Calculated properties

According to PET-OMat-S (machine-learned potential), GeSi3O8 [C2] (-0.8% biaxial strain in the (001) plane) has a volume of 15 Å³/atom.

According to DFT-LDA, ordered Cd<sub>0.5</sub>Zn<sub>0.5</sub>S [P-4m2] ([110] axis strained by +2%, remaining dimensions unchanged) (remark: doubtful) has a static permittivity of 10.

Experiment gives unstrained GaN (P63mc) a band gap of 3.5 eV (bulk). At the HSE06@PBE level, wurtzite GaN [P6<sub>3</sub>mc] ([0001] axis strained by +2%, remaining dimensions unchanged) shows a theoretical band gap of 3.0 eV.

According to PET-OMat-S (machine-learned potential), TiVO<sub>3</sub> [R3c] has a volume of 11 Å³/atom.

According to GFN1-xTB (tight binding), ordered Sn<sub>0.2</sub>Si<sub>0.8</sub>C [I-4m2] has an elastic constant C13 of 134.3 GPa, an elastic constant C33 of 298.2 GPa, an elastic constant C44 of 142.0 GPa, a Poisson's ratio (Hill average) of 0.247, a Vickers hardness (empirical estimate) of 18.07 GPa and a longitudinal speed of sound in a polycrystal of 9.263 km/s.

When unstrained LiC6 (P6/mmm) is measured, the highest zone-centre phonon is 1595 cm⁻¹ (Raman). According to DFT (PBEsol), stage-1 LiC<sub>6</sub> (+1.5% (0001) biaxial strain) (remark: without LO-TO splitting) has a top optical phonon of 1330 cm-1.

According to PBE+U, RbKCoO<sub>2</sub> [P2<sub>1</sub>2<sub>1</sub>2<sub>1</sub>] has a lattice constant a of 5.740 Å, a lattice constant b of 6.983 Å and a lattice constant c of 10.27 Å.

According to PET-OMat-S (machine-learned potential), Ta<sub>2</sub>Be [I4/mcm] has a volume of 15 Å³/atom.

In experiments on unstrained InGaS3 (P61), the band gap is 2.73 eV (imaging spectroscopic ellipsometry). At the HSE06@PBE level, InGaS<sub>3</sub> [Cm] (+0.75% (010) biaxial strain) shows a theoretical band gap of 1.8 eV.

According to DFT (r2SCAN), Ca<sub>3</sub>In [Fm-3m] (+1% (001) biaxial strain) has a volume of 33 Å³/atom.

In experiments on GeTe (R3m), the shear modulus is 20 GPa (resonant ultrasound spectroscopy at room temperature), the Young's modulus is 50.9 GPa (resonant ultrasound spectroscopy at room temperature) and the Poisson's ratio is 0.27 (resonant ultrasound spectroscopy at room temperature). According to DFT-LDA, γ-GeTe [Pnma] has a shear modulus (Hill average) of 45.55 GPa, a Young's modulus (Hill average) of 103.3 GPa and a Poisson's ratio (Hill average) of 0.134.

According to DFT (PBE), vacancy-ordered double perovskite K<sub>2</sub>TiCl<sub>6</sub> (remark: without LO-TO splitting) has a top optical phonon of 320 cm-1.

At the LDA (VWN) level, CuAl [P4/mmm] (with the lattice vectors of TiAl) shows a density of states within about 0.2 eV of the Fermi level of 0.423 states/eV per atom.

According to PET-OMat-S (machine-learned potential), Sr<sub>2</sub>MnBiO<sub>6</sub> [Fm-3m] (remark: without LO-TO splitting) has a top optical phonon of 536 cm-1.

At the GFN1-xTB (tight binding) level, InAl<sub>2</sub>P<sub>3</sub> [Cmc2<sub>1</sub>] shows a volume of 23 Å³/atom.

At the DFT-LDA level, TiTaWMo [Cmm2] (-1.6% (010) biaxial strain) shows a lattice constant a of 3.116 Å, a lattice constant b of 4.604 Å, a lattice constant c of 8.621 Å, a density of 13.66 g/cm³, a mean distance to the nearest neighbour of 2.629 Å and a shortest distance from Ta to its first shell of neighbours of 2.682 Å.